Computed values

AgZn2GaS2Se2 [Cm] by B1WC => calculated band gap 1.36 eV
ordered Sn1.5GeSi0.5N4 [Cm, no. 8], neutral silicon-on-tin antisite (Si_Sn) (4-fold site), 28-atom cell, chemical potentials of the pure elements by PBEsol (remark: doubtful: the cell isn't fully relaxed) => formation energy -1.70 eV
Pd3Au [I4/mmm], (100) surface, 7.9 Å film by EAM (force field) => surface energy 1.47 J/m²
Pt2In3 [P-3m1, no. 164], iridium-for-platinum substitution (Ir_Pt), site fraction 1/12 by PBEsol => substitution energy 0.77 eV
MoN [P3m1, no. 156], titanium-for-molybdenum substitution (Ti_Mo), site fraction 1/18 by r2SCAN+SOC (remark: doubtful: it includes the strain energy of another functional's geometry) => substitution energy -3.59 eV
NbIr3 [Pm-3m, no. 221] by BEEF-vdW => volume 15.2 Å³ per atom; vs observed: volume 14.75 Å³/atom (diffraction)
HfZr4MoN6 [P3m1, no. 156], tantalum-for-zirconium substitution (Ta_Zr) (site 1 of 4), site fraction 1/16 by PET-OMat-S (machine-learned potential) => substitution energy 1.21 eV
Ca2Pt2Cd [Immm, no. 71], (0 1 0) face, d_slab = 11.6 Å by r2SCAN+SOC => density of states within about 0.2 eV of the Fermi level 0.375 states/eV per atom
Fe5B2Ge [I4/mcm] by PBEsol => volume 9.9 Å³ per atom
Pt2CuAl [P4/mmm, no. 123], gold-for-copper substitution (Au_Cu), site fraction 1/8 by HSE06 => substitution energy 0.85 eV
Pd13Te3 [Fd-3m, no. 227], sulfur-for-tellurium substitution (S_Te) (site 2 of 2), site fraction 1/6 by PET-OMAD-S (machine-learned potential) => substitution energy 0.62 eV
Hf2Co2In [P4/mbm, no. 127] by HSEsol => density of states within about 0.2 eV of the Fermi level 0.415 states/eV per atom
SrCo2Ga2 [I4/mmm, no. 139], (1 0 0) face, d_slab = 8.3 Å by HISS (remark: doubtful: it includes the strain energy of another functional's geometry) => surface energy -0.38 J/m²
TiNiAl2 [Cmcm], (001) surface, 9.4 Å film by MEAM (force field) => surface energy 1.90 J/m²
CdAs2 [Pna21], (110) surface, 9.9 Å film by HSE06 => electron affinity 3.32 eV
ZrPtGa2 [Pnma] by HSE06 => density of states within about 0.4 eV of the Fermi level 0.172 states/eV per atom